Simulation summary

With PET-OMat-S (machine-learned potential), we obtain for the Sr-Ir-Au compound Sr4IrAu (space group P4/mmm) a volume of 34.7 Å³/atom.
Calculations on magnesium lead tin selenide (MgPb3Sn2Se6) (space group P3m1) with GGA-PBEsol yield a volume of 26.4 Å³/atom.
Calculations on ordered Al0.8Ga0.2N (space group Immm) (-3.6% biaxial strain in the (001) plane) with GGA-PBEsol yield a lowest optical phonon at the zone centre (negative if imaginary) of 174.4 cm⁻¹, a mean electronic relative permittivity of 5.436 and a long-wavelength refractive index (mean over directions) of 2.332.
Calculations on the Zr-Fe-Sn compound Zr2Fe2Sn (space group Cmmm) with MACE-MPA-0 (machine-learned potential) yield a volume of 18.2 Å³/atom.
With DD-r²SCANH, we obtain for barium titanium nitride (BaTiN2) (space group P4/nmm) a calculated band gap of 1.69 eV.
Calculations on WMoPt2 (space group I4/mmm) with LAK yield a volume of 15.7 Å³/atom.
With GGA-PBEsol, we obtain for SrAuP (space group P-6m2) an elastic Debye temperature of 259.5 K.
Calculations on BC8 silicon (-3% biaxial strain in the (001) plane) with spline MEAM (force field) yield a volume of 17.1 Å³/atom. In the lab, unstrained Si (Ia-3) shows a volume of 18.26 Å³/atom (diffraction).
With HSE, we obtain for ordered Mg0.25Zn0.75O (space group R-3m) a calculated band gap of 3.36 eV. In the lab, Mg0.25Zn0.75O (alloy, wurtzite, P63mc) shows a band gap of 3.8 eV (film, 300 K, optical absorption).
Calculations on the Ta-Mo-W compound Ta3MoW4 (space group Cmmm) with GGA-PBEsol yield a phonon-limited resistivity at 300 K of 4.1 μΩ cm.
With GGA-PBEsol, we obtain for TaTi3C2N2 (space group P4/mmm) a volume of 9.9 Å³/atom.
With r²SCAN, we obtain for Ag2CdGeSe2Te2 (space group C2) (+1% uniaxial strain along [010]) a volume of 29.2 Å³/atom.
Calculations on Pb3Hg5S6Se2 (space group P3m1) with PET-OMat-S (machine-learned potential) yield a formation energy of -0.22 eV/atom.
Calculations on In5NP2As2 (space group R3m) (-2.4% biaxial strain in the (0001) plane, other dimensions held) with HSE yield a calculated band gap of 0.00 eV.
With GGA-PBEsol, we obtain for ordered In0.75Al0.25As (space group I-42m) a volume of 26.7 Å³/atom.
With r²SCAN, we obtain for PbB2SnO6 (space group R-3) a static dielectric constant of 14.4.
With HSEsol, we obtain for the Na-Ca-Cd-Bi compound NaCaCdBi (space group F-43m) a volume of 27.7 Å³/atom.
Calculations on lanthanum gold silicide (LaAu2Si2) (space group I4/mmm) with GGA-PBEsol yield a density of states within about 0.2 eV of the Fermi level of 0.273 states/eV per atom.
With r²SCAN, we obtain for ordered In0.2Al0.8P0.6As0.4 (space group R3m) (at 1.5 GPa) a volume of 22.1 Å³/atom.
Calculations on barium zirconium sulfide (space group C2/m) with GGA-PBEsol yield a lowest optical phonon at the zone centre (negative if imaginary) of 22.28 cm⁻¹.
With LDA+SOC, we obtain for the Mg-Y-Rh compound MgY2Rh (space group P4/mmm) a density of states within about 0.2 eV of the Fermi level of 0.854 states/eV per atom.
With MACE-MPA-0+D3(BJ) (machine-learned potential), we obtain for ordered HfSn0.5Ge0.5O4 (space group I-4m2) a shear modulus (Hill average) of 57.48 GPa, a Young's modulus (Hill average) of 157.4 GPa, a highest zone-centre vibration of the computed cell of 863.5 cm⁻¹, an energy of mixing from HfGeO4 and HfSnO4 in the I41/amd structure of 9.681 meV/atom, a Poisson's ratio (Hill average) of 0.369 and a longitudinal speed of sound in a polycrystal of 6.082 km/s.
With GGA-PBEsol, we obtain for strontium yttrium copper selenide (SrYCuSe3) (space group Cmcm) a volume of 23.5 Å³/atom.
With HISS+SOC, we obtain for Ga6AlAsSb6 (space group Imm2) (+0.5% uniaxial strain along [100]) a calculated smallest direct gap of 1.173 eV, an energy relative to the unstrained cell of 0.223 meV/atom and a uniaxial stress, positive in tension of 0.518 GPa.
With HSE, we obtain for bismuth copper oxide (BiCuO2) (space group P63/mmc) a calculated smallest direct gap of 2.688 eV.
With HSE, we obtain for CaS3 (space group Aea2) a mean electron effective mass of 0.74 m_e.
Calculations on Ga4SnSb2Se (space group I-42m) with PET-OMAD-S (machine-learned potential) yield an elastic constant C44 of 32.74 GPa, a Poisson's ratio (Hill average) of 0.273, a longitudinal speed of sound in a polycrystal of 3.828 km/s, a transverse speed of sound in a polycrystal of 2.139 km/s and an elastic Debye temperature of 235.0 K.
Calculations on lanthanum rhodium carbide (La2RhC) (space group Immm) with GGA-PBEsol (remark: without LO-TO splitting) yield a highest zone-center phonon frequency of 735 cm-1.
With r²SCAN+rVV10+SOC, we obtain for Ba2AgCuAl6 (space group R-3m) a calculated band gap of 0.00 eV.
Calculations on RbKAu4P2 (space group I-4) with r²SCAN yield a mean electron effective mass of 0.16 m_e.
With r²SCAN, we obtain for the Zr-Au-Cu compound ZrAuCu4 (space group F-43m) (-1.6% biaxial strain in the (111) plane) a volume of 13.5 Å³/atom.
With r²SCAN+D3(BJ), we obtain for BiSb3Se6 (space group Pmn21) a density of 6.253 g/cm³, a mean distance to the nearest neighbour of 2.681 Å, a lattice constant a of 4.026 Å, a lattice constant b of 11.98 Å, a lattice constant c of 11.54 Å and a mean distance from Sb to its 3 nearest neighbours of 2.715 Å.